Calculated properties

| crystal | symmetry | case | measured | theory | result |
|---|---|---|---|---|---|
| Fe$_{3}$As$_{2}$O$_{8}$ | #2 | +2% (001) biaxial strain, out-of-plane dimension fixed | - | HSE06 | mean distance to the nearest neighbour 1.757 Å; shortest distance from As to its first shell of neighbours 1.670 Å; longest distance from As to its first shell of neighbours 1.710 Å |
| Pt$_{2}$YGe$_{2}$ | #129 | pressure: 12 GPa | - | CHGNet 0.3.0 (machine-learned potential) | volume 17.2 Å³/atom |
| In2Al6N5As3 | P3m1 | - | - | PET-OMAD-S (machine-learned potential) | bulk modulus 85 GPa |
| In$_{3}$ZnMg$_{2}$Sr$_{2}$Si$_{4}$ | #8 | - | - | PBEsol | lowest optical phonon at the zone centre (negative if imaginary) 55.31 cm⁻¹ |
| InSc$_{2}$N | #166 | - | - | r²SCAN | formation energy -1.35 eV/atom |
| Al$_{2}$GaScO$_{6}$ | #164 | same cell size and shape as ScInAl$_{2}$O$_{6}$ | - | LDA | calculated smallest direct gap 2.929 eV |
| ordered In$_{0.6}$Sc$_{0.4}$N | #12 | - | - | HSE06 | calculated smallest direct gap 2.847 eV |
| Pd2In | C2/m | - | Pd2In (Pnma): formation enthalpy -181.2 kJ/mol (powder, 320 K, liquid-tin solution calorimetry) | HSE06 | formation energy -0.72 eV/atom |